compound  space group  functional  remark  computed band gap [eV]  observed
Li2CuRuF8  Cmmm  HSE06  -  2.79  -
WSr$_{2}$O$_{5}$  Pnma  GW (G₀W₀@r2SCAN)  -  4.90  WSr2O5 (Pna21): band gap 4.0 eV (powder, UV-vis diffuse reflectance)
Sn$_{2}$Rb$_{3}$Br$_{4}$Cl$_{3}$  Imm2  HSE06  -  2.20  -
RbNa2GaO3  Cmcm  HSE06  -  4.31  -
Gd2O3  Ia-3  HSE06  -  5.15  band gap 5.3 eV (bixbyite)
In$_{4}$Pt$_{13}$Sc$_{6}$  Im$\bar{3}$m  r2SCAN  -  0.00  -
Ag7SbSe6  R3  r2SCAN  -  0.00  -
PdK$_{2}$Br$_{2}$Cl$_{2}$  Pmm2  HSE06  -  2.64  -
Mn$_{2}$CsF$_{6}$  Imma  HSE06  -  1.12  -
Tl2PaSb2Se6  C2/m  r2SCAN+rVV10  -  0.54  -
ZrPbTl$_{2}$Se$_{4}$  C2/c  HSE06  -  1.08  -
Eu$_{2}$SiS$_{4}$  P2$_{1}$/m  HSE06  -  2.00  -
Ga$_{2}$Ta$_{3}$Hf  Fmm2  r2SCAN  -  0.00  -
MnSrBaSe$_{3}$  Pnma  HSE06  -  2.55  -
EuNa$_{4}$Ge$_{2}$Te$_{6}$  C2  HSE06  -  1.55  -
VRb$_{2}$CsSe$_{4}$  I$\bar{4}$2m  HSE06  -  2.12  -
CsReBr6  C2/c  HSE06  -  0.36  -
La$_{2}$BaGe$_{2}$S$_{8}$  Cc  r2SCAN+rVV10  -  2.70  -
AgRh$_{5}$Y$_{2}$B$_{2}$  P4/mbm  r2SCAN  -  0.00  -
Y$_{3}$ErTl$_{4}$S$_{8}$  R$\bar{3}$m  HSE06  4f levels left out  2.00  -
CrBa$_{2}$O$_{4}$  Pnma  r2SCAN+U  -  1.83  -
CrGdOS$_{2}$  C2/m  HSE06  -  1.42  -
AuPd$_{8}$V$_{2}$  C2/m  r2SCAN  -  0.00  -
Y$_{2}$Si$_{3}$  Imm2  r2SCAN  -  0.00  -